Computed values

Sc2ZrN3 [#164] was studied in HISS, where its DOS within ~0.2 eV of EF equals 0.133 states/eV per atom.
Within DFT (LDA), ordered W0.75Mo0.25N [#187] is found to have a DOS within ~0.2 eV of EF of 0.492 states/eV per atom.
Within LDA+SOC, Fe2Zn2Ge [#164] is found to have a DOS within ~0.2 eV of EF of 0.755 states/eV per atom, a largest on-site spin moment of 1.810 Bohr magnetons and a magnitude of the largest atomic orbital magnetic moment of 0.058 Bohr magnetons.
VRu2Ga [#225] was studied in rSCAN, where its DOS within ~0.2 eV of EF equals 0.143 states/eV per atom.
ordered Y3Sn0.5Ge0.5C [#225] was studied in WC, where its DOS within ~0.2 eV of EF equals 0.409 states/eV per atom.
Within hybrid DFT (HSE06), IrCoNi2Si2 [#99] (remark: doubtful: the run may have ended in a false, metastable or unconverged electronic or spin state) is found to have a DOS within ~0.2 eV of EF of 0.197 states/eV per atom and a spin polarization ratio near the Fermi energy of -46.85 %.
Ta5VC3 [#156] was studied in r2SCAN+D3(BJ)-ATM, where its DOS within ~0.2 eV of EF equals 0.278 states/eV per atom.
Within vdW-DF2, Cd2SeTe [P4/mmm] is found to have a DOS within ~0.2 eV of EF of 0.514 states/eV per atom and an avg. Fermi velocity vF of 3.653 10⁵ m/s.
Ba2N2F [#15] (biaxial ε∥ = -2%, (001) plane) was studied in DFT (r2SCAN), where its DOS within ~0.2 eV of EF equals 0.352 states/eV per atom and its average in-plane stress (tensile positive) equals -1.770 GPa.
InGa4PBi4 [#160] (in the InGa4PSb4 lattice) was studied in WC, where its DOS within ~0.2 eV of EF equals 0.121 states/eV per atom.
Heusler TiCo2Al was studied in hybrid DFT (HSE06) (remark: doubtful), where its DOS within ~0.2 eV of EF equals 0.207 states/eV per atom, its spin polarization ratio near the Fermi energy equals 93.54 % and its largest on-site spin moment equals 1.124 Bohr magnetons. As measured, it has an ordered moment of 0.35 μB (for Co).
Within WC, HfGeS [P4/nmm] is found to have a DOS within ~0.2 eV of EF of 0.168 states/eV per atom.
Mg4ZnSn [P4/mmm] was studied in DFT (PBEsol), where its DOS within ~0.2 eV of EF equals 0.344 states/eV per atom, its G_VRH equals 24.01 GPa, its polycrystalline Young's modulus (Hill) equals 60.46 GPa, its elastic stiffness coefficient c11 equals 78.09 GPa, its elastic stiffness coefficient c12 equals 21.35 GPa and its elastic stiffness coefficient c13 equals 24.88 GPa.
Au2Si [#225] was studied in DFT (r2SCAN), where its DOS within ~0.2 eV of EF equals 0.345 states/eV per atom and its avg. Fermi velocity vF equals 12.21 10⁵ m/s.
ordered W0.5Mo2.5Al [#115] was studied in rev-vdW-DF2, where its DOS within ~0.2 eV of EF equals 0.444 states/eV per atom.
Y2AgSn [#38] was studied in WC, where its DOS within ~0.2 eV of EF equals 0.776 states/eV per atom and its avg. Fermi velocity vF equals 2.730 10⁵ m/s.
InAl3N3As [R3m] (+1.5% biaxial strain in the (0001) plane) was studied in vdW-DF2, where its DOS within ~0.2 eV of EF equals 0.109 states/eV per atom and its average in-plane stress (tensile positive) equals 2.832 GPa.
Within vdW-DF2, TiTaSnSe6 [#156] is found to have a DOS within ~0.2 eV of EF of 0.447 states/eV per atom.
In2N [#166] was studied in DFT (PBEsol), where its DOS within ~0.2 eV of EF equals 0.265 states/eV per atom.
Within TPSS, antiperovskite Cr3PtN (remark: not the ground state; doubtful) is found to have a DOS within ~0.2 eV of EF of 1.454 states/eV per atom.
Within DFT (r2SCAN), VPt3Zn2 [P4/mmm] is found to have a DOS within ~0.2 eV of EF of 0.502 states/eV per atom.
TiAl [Pnma] was studied in DFT (LDA), where its DOS within ~0.2 eV of EF equals 0.610 states/eV per atom and its ΔE (vs. P4/mmm phase) equals 29.51 meV per atom.
rock-salt GaTe [Fm-3m] (+0.75% biaxial strain in the (001) plane) was studied in optB88-vdW, where its DOS within ~0.2 eV of EF equals 0.451 states/eV per atom, its avg. Fermi velocity vF equals 10.20 10⁵ m/s, its total energy per atom referenced to zero strain equals 0.562 meV per atom and its average in-plane stress (tensile positive) equals 0.621 GPa.
WHfVO6 [#3] was studied in DFT (PBEsol), where its DOS within ~0.2 eV of EF equals 0.254 states/eV per atom, its spin polarization ratio near the Fermi energy equals 14.96 % and its largest on-site spin moment equals 0.992 Bohr magnetons.
Within rVV10, ordered AgIn0.5Ga0.5 [#123] (remark: doubtful: it relaxed to a cell whose proportions differ from the given one's by over 8%) is found to have a DOS within ~0.2 eV of EF of 0.386 states/eV per atom and an avg. Fermi velocity vF of 10.39 10⁵ m/s.
Within hybrid DFT (HSE06), Ir2AlSi [Fm-3m] is found to have a DOS within ~0.2 eV of EF of 0.941 states/eV per atom and an avg. Fermi velocity vF of 2.987 10⁵ m/s.
Within DFT (PBEsol), LaCo2B2 [#139] (biaxial ε∥ = -1%, (001) plane) is found to have a DOS within ~0.2 eV of EF of 0.447 states/eV per atom, a Drude plasma energy ħω_p averaged over directions of 3.990 eV, an ωp (basal plane) of 3.666 eV, an unscreened plasma frequency along c of 4.571 eV, a direction-averaged resistivity scaling figure of merit (ρ0λ) of 13.25 10⁻¹⁶ Ω m² and a basal-plane ρλ of 15.20 10⁻¹⁶ Ω m².
Within hybrid DFT (HSE06), Sc2RuPt [#123] (biaxial ε∥ = +3%, (100) plane) (remark: doubtful) is found to have a DOS within ~0.2 eV of EF of 0.183 states/eV per atom and an avg. Fermi velocity vF of 6.647 10⁵ m/s.
ordered Hf3Te0.5Se1.5 [#38] (biaxial ε∥ = +1.5%, (001) plane) was studied in optB88-vdW, where its DOS within ~0.2 eV of EF equals 0.377 states/eV per atom.
Within hybrid DFT (HSE06), TaTi3Si2Ge2 [Pm] is found to have a DOS within ~0.2 eV of EF of 0.398 states/eV per atom.
B2 nickel monoaluminide ([110] axis strained uniaxially by -2%) was studied in DFT (LDA), where its DOS within ~0.2 eV of EF equals 0.394 states/eV per atom, its avg. Fermi velocity vF equals 7.278 10⁵ m/s, its total energy per atom referenced to zero strain equals 3.957 meV per atom and its uniaxial stress (+ tensile, − compressive) equals -5.202 GPa.
Within DFT (PBEsol), HfSeH2 [#31] is found to have a DOS within ~0.2 eV of EF of 0.009 states/eV per atom, a G_VRH of 79.14 GPa, a polycrystalline Young's modulus (Hill) of 192.1 GPa, a νH of 0.214, a longitudinal wave velocity of the polycrystalline aggregate of 4.833 km s⁻¹ and an aggregate shear-wave velocity VS of 2.917 km s⁻¹.